GeC (P42/mnm) / HSE06 hybrid DFT (remark: without LO-TO splitting) / top zone-centre optical mode 835 cm-1
SnWMoS6 (Cm), +2% uniaxial strain along [010], other dimensions held / rVV10 (remark: without LO-TO splitting) / top zone-centre optical mode 390 cm-1
Bi3AlSe6 (bismuth aluminum selenide) (R3m) / GFN1-xTB (tight binding) (remark: without LO-TO splitting) / top zone-centre optical mode 277 cm-1
Heusler AlCu2Ti, ε_[110] = -1.5%, uniaxial / PET-OMat-S (machine-learned potential) (remark: without LO-TO splitting) / top zone-centre optical mode 294 cm-1
intermetallic La2PdSn3 (Cm) / MACE-MPA-0 (machine-learned potential) (remark: without LO-TO splitting) / top zone-centre optical mode 170 cm-1
intermetallic PdIn (P63/mmc) / HSE06 hybrid DFT (remark: without LO-TO splitting) / top zone-centre optical mode 184 cm-1
AgIn2BiI6 (silver indium bismuth iodide) (R3) / HISS (remark: without LO-TO splitting) / top zone-centre optical mode 122 cm-1
CuGeBi (P3m1) / r2SCAN meta-GGA (remark: without LO-TO splitting) / top zone-centre optical mode 212 cm-1
α-Ti (P63/mmc), [11-20] axis strained by +1%, remaining dimensions unchanged / MACE-MPA-0 (machine-learned potential) (remark: without LO-TO splitting) / top zone-centre optical mode 112 cm-1
In5AlP6 (indium aluminum phosphide) (P-4m2) / r2SCAN meta-GGA (remark: without LO-TO splitting) / top zone-centre optical mode 414 cm-1
Zr3Se2Te4 (P-3m1) / rVV10 (remark: without LO-TO splitting) / top zone-centre optical mode 226 cm-1
intermetallic Ta4Ti3 (P6/mmm) / HSE06 hybrid DFT (remark: without LO-TO splitting) / top zone-centre optical mode 385 cm-1
intermetallic CoMn (Pm-3m) / vdW-DF (remark: without LO-TO splitting) / top zone-centre optical mode 241 cm-1
stannite SnZnCu2Se4, +2% (110) biaxial strain / PET-OMAD-S (machine-learned potential) (remark: without LO-TO splitting) / top zone-centre optical mode 216 cm-1 [experimental value: unstrained SnZnCu2Se4 (I-4): highest zone-centre phonon = 236 cm⁻¹ (powder, Raman)]
PdAg2Sn4 (R-3m) / SevenNet-0 (machine-learned potential) (remark: without LO-TO splitting) / top zone-centre optical mode 143 cm-1
Yb6LuScO2 (ytterbium lutetium scandium oxide) (Fm-3m) / GGA-PBEsol (remark: without LO-TO splitting) / top zone-centre optical mode 238 cm-1